trigonal ZnBa2F6 (space group P-3m1), uniaxial strain ε = +0.75% along [0001]
functional: r²SCAN
static dielectric constant ε0: 13.3

Ba4Ge2SeS7 (space group P1)
functional: PBEsol+D3(BJ)
remark: doubtful: it includes the strain energy of another functional's geometry
ΔEf: -1.68 eV atom⁻¹

orthorhombic MgTe2 (magnesium ditelluride) (space group Pnnm)
functional: HSE06
computed energy gap: 1.45 eV

tetragonal PtNiCoSc3 (space group I4/mmm)
functional: r²SCAN
remark: doubtful
ΔEf: -0.75 eV atom⁻¹

orthorhombic Pt2MoTa (space group Pmmm)
functional: PBEsol
Hill-averaged Poisson ratio: 0.285
polycrystalline P-wave velocity: 5.157 km/s
isotropic aggregate VS: 2.829 km/s
Debye temperature from elastic wave velocities: 377.5 K

tetragonal Ni2CoFe (space group P4/mmm)
functional: OFR2
density of states within about 0.2 eV of the Fermi energy: 0.545 states/eV per atom
Fermi-surface average of vF: 4.053 10⁵ m/s
spin polarization near the Fermi level: -44.55 %
maximum site-projected spin moment: 2.789 Bohr magnetons

LaIrSiN (space group P4/nmm)
functional: PBEsol
elastic tensor component C33: 353.1 GPa
elastic tensor component C44: 83.11 GPa
Hill-averaged Poisson ratio: 0.279
polycrystalline P-wave velocity: 5.573 km/s
isotropic aggregate VS: 3.083 km/s
Debye temperature from elastic wave velocities: 403.6 K

tetragonal ZnCu2Sr2O2Se2 (space group I4/mmm)
functional: HISS
computed minimum direct energy gap: 2.512 eV
measured: band gap = 2.16 eV (powder, diffuse reflectance)

monoclinic PbLi2K2O4 (space group C2/m)
functional: PBEsol
polycrystalline shear modulus in the Voigt-Reuss-Hill approximation: 31.22 GPa
VRH-averaged elastic modulus E: 80.32 GPa
Hill-averaged Poisson ratio: 0.286
polycrystalline P-wave velocity: 4.567 km/s
isotropic aggregate VS: 2.499 km/s

orthorhombic Cu2GeTe3 (copper germanium telluride) (space group Imm2), uniaxial strain ε = -2.25% along [001]
functional: r²SCAN
longest Ge–neighbour distance in the first coordination sphere: 2.706 Å
mean strain normal to the load axis: 0.859 %

monoclinic SnSi4Ge2C (space group Pm), -1% isotropic strain within the (001) plane
functional: r²SCAN
remark: without LO-TO splitting
highest-frequency Γ mode without LO–TO splitting: 753 cm⁻¹

Mg2Zn3Al (space group R-3m)
functional: N12
average volume per atom: 16.7 Å³/atom

hexagonal ZnTi4SiC2 (space group P-6m2)
functional: HSE06
remark: doubtful: it includes the strain energy of another functional's geometry
ΔEf: -0.80 eV atom⁻¹

tetragonal FeNb5 (space group P4/mmm)
functional: LDA
computed energy gap: 0.00 eV

orthorhombic LaAgOS (lanthanum silver oxysulfide) (space group Cmme)
functional: r²SCAN
remark: without LO-TO splitting
highest-frequency Γ mode without LO–TO splitting: 466 cm⁻¹

rhombohedral Au2MgBa (space group R-3m)
functional: r²SCAN
lattice constant a: 4.716 Å
c: 16.80 Å
calculated density: 8.554 g/cm^3
average nearest-neighbour interatomic distance: 2.941 Å

tetragonal Cu2PS4 (space group I-42m), +2.4% isotropic strain within the (001) plane
functional: PBEsol
remark: without LO-TO splitting
highest-frequency Γ mode without LO–TO splitting: 511 cm⁻¹

trigonal Zn2Ni2Ge (space group P-3m1)
functional: HSE06
remark: doubtful: the average over energy may be far from the value at the Fermi level itself, and can even change the other way
density of states within about 0.2 eV of the Fermi energy: 0.341 states/eV per atom

rhombohedral RbIBr2 (rubidium dibromoiodide) (space group R-3m)
functional: PBEsol
ΔEf: -1.12 eV atom⁻¹

orthorhombic CuMo3 (space group Immm)
functional: PBEsol
average volume per atom: 14.5 Å³/atom

tetragonal PbSr3Se4 (space group P4/mmm)
functional: r²SCAN
lowest zone-center optical phonon frequency (negative if imaginary): 10.57 cm⁻¹
ε∞ (isotropic average): 6.803
long-wavelength index of refraction (isotropic average): 2.608

trigonal CuW2 (space group P-3m1)
functional: HSE06
bulk modulus B: 258 GPa

tetragonal NiRuMo2 (space group P4/mmm)
functional: PBEsol
remark: without LO-TO splitting
highest-frequency Γ mode without LO–TO splitting: 242 cm⁻¹

NiCu2Al (space group P4/mmm)
functional: r²SCAN
ΔEf: -0.29 eV atom⁻¹

tetragonal Sn2Ag2Ba (space group I4/mmm)
functional: r2SCAN-L
average volume per atom: 27.4 Å³/atom
measured: volume = 26.26 Å³/atom (diffraction)

HfPt2Au (space group P4/mmm)
functional: LDA
average volume per atom: 16.1 Å³/atom

monoclinic Cs2BrClF4 (space group P2/m)
functional: r2SCAN+D3(BJ)-ATM
ε∞ (isotropic average): 2.259
long-wavelength index of refraction (isotropic average): 1.503

orthorhombic Al4CuTi (space group Amm2)
functional: SevenNet-l3i5 (machine-learned potential)
bulk modulus B: 99 GPa

Cd2In2O5 (space group R3m)
functional: PBEsol
remark: without LO-TO splitting
highest-frequency Γ mode without LO–TO splitting: 582 cm⁻¹

AlGaSb2O8 (space group P2), +1% biaxial strain in the (001) plane
functional: DD-r2SCANH
computed minimum direct energy gap: 4.809 eV

rhombohedral AlTi2N (space group R-3m)
functional: r²SCAN
computed energy gap: 0.00 eV
measured: AlTi2N (MAX phase, P63/mmc): band gap = 0 eV (a metal, no gap)

orthorhombic ordered Ba0.5Sr0.5Al2S2Se2 (space group C222), pressure: 4 GPa
functional: HSE06
lowest zone-center optical phonon frequency (negative if imaginary): 32.70 cm⁻¹